DFT results

crystal  space group  case  theory  remark  result  lab value
PtIrScMg  P4mm  -  PET-MAD-S 1.6 (machine-learned potential)  -  shear modulus (Hill average) 63.84 GPa; Young's modulus (Hill average) 167.1 GPa; elastic constant C11 196.8 GPa; elastic constant C12 141.5 GPa; elastic constant C13 99.01 GPa; elastic constant C33 238.5 GPa  -
InB3P2As2  Cm  -  DFT (r2SCAN)  -  bulk modulus 114 GPa  -
AuTlSe2  C2  -  DFT (PBEsol)  doubtful  lattice constant c 5.789 Å  -
CdPbNa2Cl6  R3  -  hybrid DFT (HSE06)  -  computed smallest direct gap 4.815 eV  -
Al5GaP5As  Cm  +1% biaxial strain in the (001) plane  DFT (PBEsol)  -  energy relative to the unstrained cell 2.235 meV/atom; mean in-plane stress, positive in tension 1.707 GPa  -
SnAu4Ag  F-43m  -  WC  -  density of states within about 0.4 eV of the Fermi level 0.468 states/eV per atom  -
In3B2P2As3  R3m  -  MACE-MPA-0 (machine-learned potential)  -  bulk modulus 68 GPa  -
AuBa2P  Fm-3m  -  DFT (r2SCAN)  -  mean electron mass 0.17 electron masses  -
zircon-type hafnium orthosilicate  -  +3% biaxial strain in the (001) plane  DFT (r2SCAN)  -  lowest optical phonon at the zone centre (negative if imaginary) 154.2 cm⁻¹; mean electronic relative permittivity 3.679; long-wavelength refractive index (mean over directions) 1.918; birefringence (extraordinary less ordinary index) 0.073  unstrained HfSiO4 (phase not stated): electronic permittivity = 3.8
NiZnGe  Imma  -  SOGGA  doubtful: it includes the strain energy of another functional's geometry  energy of formation -0.15 eV per atom  -
NaAgFeBr4  P2/m  -  hybrid DFT (HSE06)  -  volume 28.3 Å³ per atom  -
ordered In0.2Ga0.8As  I-4  -  DFT (PBEsol)  -  computed smallest direct gap 0.223 eV  In0.2Ga0.8As (alloy, F-43m): band gap = 1.13 eV (film, 300 K, direct; epitaxial single crystal on (100) GaAs, n = 1e17-1e18 cm-3, electroreflectance)
LaRh2Cu4  I4/mmm  -  r2SCAN+SOC  -  density of states within about 0.2 eV of the Fermi level 0.852 states/eV per atom  -
PdAuSn2  P-3m1  -  DFT (r2SCAN)  -  volume 21.3 Å³ per atom  -
Pt4YMg  F-43m  on the lattice of MgYNi4  PET-OMat-S (machine-learned potential)  without LO-TO splitting  top optical phonon 396 cm⁻¹  -
Zn2Hg2CaS5  R3m  -  mBJ  -  mean electron mass 0.28 electron masses  -
1T-SnSe2  P-3m1  -  rVV10  doubtful: it relaxed to a cell whose proportions differ from the given one's by over 8%  lowest optical phonon at the zone centre (negative if imaginary) 117.8 cm⁻¹  -
ZnCdRb2P2  P-6m2  -  DFT (r2SCAN)  -  density 4.011 g/cm³; mean distance to the nearest neighbour 2.854 Å; lattice constant a 4.271 Å; lattice constant c 10.77 Å; mean distance from the P site to its 3 nearest neighbours 2.466 Å  -
alpha-tellurium dioxide  P4_12_12  -2% biaxial strain in the (110) plane  DFT (r2SCAN)  without LO-TO splitting  top optical phonon 778 cm⁻¹  unstrained TeO2 (P43212): highest zone-centre phonon = 786 cm⁻¹ (single crystal, 85 K, Raman scattering)
CrNiCuS4  I222  -  rVV10  -  volume 19.4 Å³ per atom  -
Cu4In  I4/m  -  DFT (r2SCAN)  -  density 9.175 g/cm³; mean distance to the nearest neighbour 2.574 Å; lattice constant a 6.015 Å; lattice constant c 3.692 Å; mean distance from Cu to its 12 nearest neighbours 2.659 Å  -
MgCa2Si3  R-3m  -  PET-MAD-S 1.6 (machine-learned potential)  -  shear modulus (Hill average) 36.85 GPa; Young's modulus (Hill average) 90.97 GPa; elastic constant C11 90.82 GPa; elastic constant C12 34.77 GPa; elastic constant C13 28.38 GPa; elastic constant C33 160.9 GPa  -
AgMo3  P2/m  -  MS-PBEl  -  energy of formation 0.37 eV per atom  -
Au6PdCd  I4/mmm  at 4 GPa  hybrid DFT (HSE06)  -  lowest optical phonon at the zone centre (negative if imaginary) 60.73 cm⁻¹  -